Calculations on Pb2ZnN2 (space group I4/mmm) (at 10 GPa) with DFT (LDA) yield a theoretical E_gap of 0.00 eV.

With HSEsol, we obtain for Cu₂ZnSnSe₄ (space group No. 121) (+0.5% biaxial strain in the (100) plane) a theoretical E_gap of 0.38 eV. Measurements on unstrained Cu2ZnSnSe4 (I-4) find a band gap of 1.0 eV.

With DFT-PBE, we obtain for sibirskite (CaHBO₃) (-1% biaxial strain in the (001) plane) a theoretical E_gap of 4.99 eV.

With DFT (LDA), we obtain for Zn₂Cd₄SeTe₅ (space group No. 25) (+1.6% biaxial strain in the (010) plane) a theoretical E_gap of 0.36 eV.